{"formula": "Ru2La4I", "sg": "R-3m", "xc": "r2SCAN+rVV10", "ρ_calc [g/cc]": 6.72, "E_compound − E_competing phases [meV/atom]": 35, "atomization energy per atom [eV/atom]": 5.12, "D(EF) [per eV per atom]": 0.39}
{"formula": "rhombohedral Al4C3", "xc": "a fit to the RPA's screening (on r2SCAN's bands)", "inverse screening length [Å⁻¹]": 1.33}
{"formula": "NiCu23O24", "sg": "P-1", "xc": "r2SCAN+U", "bulk modulus K [GPa]": 165}
{"formula": "Pt3CaO6", "sg": "Cmmm", "xc": "DFT-r2SCAN", "ΔHf [eV/atom]": -1.25}
{"formula": "Ni2TiSi", "sg": "P63/mmc", "xc": "DFT-r2SCAN", "calculated band gap Eg [eV]": 0.00}
{"formula": "Te2O3F2", "sg": "P-1", "xc": "r2SCAN+D4", "calculated band gap Eg [eV]": 3.87}
{"formula": "NbTaC2", "sg": "R-3m", "xc": "DFT-r2SCAN", "ρ_calc [g/cc]": 11.06, "E_compound − E_competing phases [meV/atom]": 18, "atomization energy per atom [eV/atom]": 8.07, "D(EF) [per eV per atom]": 0.33}
{"formula": "FeSr2N2", "sg": "P-1", "xc": "DFT-r2SCAN", "shear modulus G [GPa]": 33, "tensile modulus [GPa]": 87}
{"formula": "orthorhombic Ta2Bi2SrO9", "sg": "Cmc21", "xc": "r2SCAN+rVV10", "cell volume per atom [Å^3/atom]": 13.6, "experimental value": "volume 13.64 Å³/atom (diffraction)"}
{"formula": "GaBiTeO6", "sg": "P312", "xc": "r2SCAN+rVV10", "total magnetic moment per atom [μ_B/atom]": 0.00}
{"formula": "OsBa3N3", "sg": "P63/m", "xc": "r2SCAN+rVV10", "electron density-of-states effective mass [m_0]": 4.45, "DOS effective mass md* for holes [m_0]": 6.00, "minimum CB to CB+1 separation ΔE_min around the CBM [eV]": 0.04, "m*e along the lightest axis [m_0]": 0.69, "m*e along the heaviest axis [m_0]": 4.29, "absolute CBM offset between spin channels [eV]": 0.00}
{"formula": "AlNb2TiB8", "sg": "P6/mmm", "xc": "DFT-r2SCAN", "cell volume per atom [Å^3/atom]": 8.9}
{"formula": "AgBiF4", "sg": "P4/mmm", "xc": "r2SCAN+rVV10", "shear modulus G [GPa]": 27, "tensile modulus [GPa]": 74}
{"formula": "ZrSb2", "sg": "I4/mcm", "xc": "DFT-r2SCAN", "mean formation energy of a set of vacancies [eV]": 2.14}
{"formula": "Ga4Li5", "sg": "P-3m1", "case": "(0001) surface", "xc": "DFT-r2SCAN", "adsorption energy of intact H2O (r²SCAN) [eV]": -0.64}
{"formula": "SnBeAg2Te4", "sg": "I-4", "xc": "r2SCAN+rVV10", "cell volume per atom [Å^3/atom]": 29.8}
{"formula": "HfPt2Si", "sg": "Pnma", "xc": "DFT-r2SCAN", "ΔHf [eV/atom]": -1.08}
{"formula": "SbTe5", "sg": "P2/m", "xc": "r2SCAN+D4", "total magnetic moment per atom [μ_B/atom]": 0.00}
{"formula": "AlLiCl4", "sg": "P-42c", "xc": "DFT-r2SCAN", "cell volume per atom [Å^3/atom]": 26.5, "experimental value": "AlLiCl4 (P21/c): volume 24.63 Å³/atom (diffraction)"}
{"formula": "Sn4AgSe8", "sg": "R-3m", "case": "(0001) surface", "xc": "RPBE", "E_vac − EF [eV]": 4.59}
{"formula": "Magnéli phase V6O11", "xc": "r2SCAN+U", "bulk modulus K [GPa]": 198}
{"formula": "alpha-MnAs", "xc": "DFT-r2SCAN", "cell volume per atom [Å^3/atom]": 17.3, "experimental value": "MnAs (Pnma): volume 16.73 Å³/atom (diffraction)"}
{"formula": "Cd2Pt3Ge", "sg": "R-3m", "xc": "DFT-r2SCAN", "cell volume per atom [Å^3/atom]": 17.2}
{"formula": "AlBiO3", "sg": "R3m", "xc": "DFT-HSE06", "calculated direct gap Eg^dir [eV]": 4.13, "calculated band gap including spin-orbit coupling [eV]": 3.67}
{"formula": "Th2Dy", "sg": "P-3m1", "xc": "DFT-r2SCAN", "ρ_calc [g/cc]": 10.81, "E_compound − E_competing phases [meV/atom]": 33, "D(EF) [per eV per atom]": 1.07}
{"formula": "HfTe2", "sg": "Fd-3m", "xc": "DFT-r2SCAN", "cell volume per atom [Å^3/atom]": 32.0}
{"formula": "Li3GdAs2", "sg": "P-3m1", "xc": "DFT-r2SCAN", "ρ_calc [g/cc]": 5.11, "E_compound − E_competing phases [meV/atom]": -9, "atomization energy per atom [eV/atom]": 3.56}
{"formula": "rock-salt NbC", "sg": "Fm-3m", "case": "no spin", "xc": "DFT-r2SCAN", "ΔHf [eV/atom]": -0.64, "experimental value": "NbC (fcc, Fm-3m): formation enthalpy -139.8 kJ/mol (298 K)"}
{"formula": "CaCs4I6", "sg": "R-3c", "case": "(10-11) surface", "xc": "r2SCAN+rVV10", "E_surf [J/m^2]": 0.23}
{"formula": "Ni2HfB2", "sg": "I4/mmm", "case": "(112) surface", "xc": "RPBE", "hydrogen adsorption energy calculated with the RPBE functional [eV]": -0.59, "sulfur adsorption energy calculated with the RPBE functional [eV]": -1.68, "RPBE adsorption energy difference E_ads(H) − E_ads(S) [eV]": 1.09}
{"formula": "Au3Zr", "sg": "Pmmn", "xc": "DFT-r2SCAN", "cell volume per atom [Å^3/atom]": 18.3}
{"formula": "Au7PS6", "sg": "P213", "xc": "DFT-r2SCAN", "shear modulus G [GPa]": 3, "tensile modulus [GPa]": 8}